Computed values

According to LAK, cubic Si7C (space group P-43m) (remark: doubtful: the gap is so narrow that the bands may be crossed or inverted) has a calculated lowest direct bandgap of 0.511 eV.
According to r2SCAN meta-GGA, LaB3O6 (space group C2/c) (-1.2% biaxial strain in the (001) plane) has a calculated lowest direct bandgap of 5.761 eV.
According to HSE06+D3(BJ), orthorhombic ordered Ge0.5Si0.5O2 (space group C2221) (biaxially strained by +0.5% in the (010) plane) has a calculated lowest direct bandgap of 6.305 eV.
According to DFT (PBE), monoclinic ZnHgCd4S6 (space group Cm) (at a pressure of 4 GPa) has a calculated lowest direct bandgap of 0.919 eV.
At the r2SCAN meta-GGA level, orthorhombic Al2TlKF8 (space group Cmmm) shows a calculated lowest direct bandgap of 6.485 eV.
According to HSEsol, HfTiO4 (space group P-4m2) has a calculated lowest direct bandgap of 3.878 eV.
At the HSE06@PBE level, orthorhombic NaKGeAs2 (space group Ima2) shows a calculated lowest direct bandgap of 1.389 eV.
According to DFT (PBEsol), monoclinic GaScO3 (space group C2/m) has a calculated lowest direct bandgap of 3.245 eV.
According to DFT (PBEsol), trigonal Ti2PbSiO8 (space group P3m1) has a calculated lowest direct bandgap of 1.628 eV.
According to revTPSS, tetragonal PbTiO3 (space group P4mm) (+1.5% biaxial strain in the (001) plane, other dimensions held) has a calculated lowest direct bandgap of 2.264 eV.
According to SCAN, monoclinic ZnBeSTe (space group Cm) has a calculated lowest direct bandgap of 2.158 eV.
According to r²SCAN+rVV10, Cu2AlGaS4 (space group I-4) has a calculated lowest direct bandgap of 1.607 eV.
At the HSE06@PBE level, PbCdS2 (space group Cm) (-0.75% uniaxial strain along [001]) shows a calculated lowest direct bandgap of 1.932 eV.
According to DFT (PBEsol), cubic Na3As (space group Fm-3m) has a calculated lowest direct bandgap of 0.201 eV.
According to HSE06@PBE, Sr2GaTaO6 (space group I4/m) has a calculated lowest direct bandgap of 6.020 eV.
According to HSE06@PBE, marcasite-type RuP2 (+1% strain applied along the [100] axis) has a calculated lowest direct bandgap of 1.683 eV.
According to PW91, GaAl3N4 (space group Cm) (-1% biaxial strain in the (001) plane) has a calculated lowest direct bandgap of 3.600 eV. Experimentally, Al0.75Ga0.25N (alloy, wurtzite, P63mc) has a band gap of 5.25 eV (film, 300 K, deep-UV photoluminescence).
At the GLLB-SC level, orthorhombic AlInO3 (space group Imma) (biaxially strained by -2% in the (010) plane) shows a calculated lowest direct bandgap of 3.870 eV.
At the DFT (PBE) level, a two-dimensional (2D) nanosheet of SnS2 shows a calculated lowest direct bandgap of 1.774 eV.
According to HSEsol, In3GaTe4 (space group I422) (-3% biaxial strain in the (110) plane) has a calculated lowest direct bandgap of 0.308 eV.
According to HSE06@PBE, orthorhombic ordered Sn0.25Ge0.75O2 (space group Cmmm) (-2.4% strain applied along the [010] axis) has a calculated lowest direct bandgap of 3.110 eV.
According to DFT (PBE), Ga4AsSb3 (space group Amm2) (remark: doubtful: the gap is so narrow that the bands may be crossed or inverted) has a calculated lowest direct bandgap of 0.026 eV. As measured, GaAs0.25Sb0.75 (alloy, F-43m) has a band gap of 0.68 eV (polycrystal, 300 K, optical).
According to HSE06@PBE, a sheet of Bi3SbTe6 (+2% uniaxial strain along a shortest lattice vector, other dimensions held) has a calculated lowest direct bandgap of 1.550 eV.
According to HSE06 hybrid DFT, tetragonal HfO2 (space group P42/mnm) (with the lattice vectors of TiO2) has a calculated lowest direct bandgap of 5.959 eV. As measured, unstrained HfO2 (phase not stated) has a smallest direct gap of 5.9 eV.
At the HSE06@PBE level, pyrargyrite (Ag3SbS3) (biaxially strained by -2.4% in the (0001) plane) shows a calculated lowest direct bandgap of 1.670 eV.
According to HSE06 hybrid DFT, GeSi2 (space group P-3m1) has a calculated lowest direct bandgap of 1.794 eV.
According to LDA (VWN), α-PbO2-type SnO2 (space group Pbcn) (at 7.5 GPa) has a calculated lowest direct bandgap of 1.561 eV. Measurements on SnO2 (Pbcn) find a band gap of 3.74 eV (film, optical transmission).
According to HSE06@PBE, 1T-SnSe2 (biaxially strained by +2% in the (0001) plane) has a calculated lowest direct bandgap of 0.942 eV. In the lab, unstrained SnSe2 (CdI2 type, P-3m1) shows a smallest direct gap of 1.62 eV (single crystal, 300 K, forbidden direct transitions, optical absorption edge).
At the HSE06 hybrid DFT level, a two-dimensional (2D) nanosheet of SnHfS4 (with the lattice vectors of HfSnSe4) shows a calculated lowest direct bandgap of 1.733 eV.
According to HSE06@PBE, tetragonal WSnO5 (space group I4mm) (at a pressure of 15 GPa) has a calculated lowest direct bandgap of 3.375 eV.
At the PBE+D3 level, orthorhombic ordered Mg1.5Cd0.5NI (space group Cmm2) (+2.4% [010] uniaxial strain, lateral dimensions fixed) shows a calculated lowest direct bandgap of 0.930 eV.
At the HSE06@PBE level, rock-salt RbBr (space group Fm-3m) (at a pressure of 3 GPa) shows a calculated lowest direct bandgap of 5.773 eV. In experiments on RbBr (rocksalt, Fm-3m) at ambient pressure, the band gap is 7.4 eV.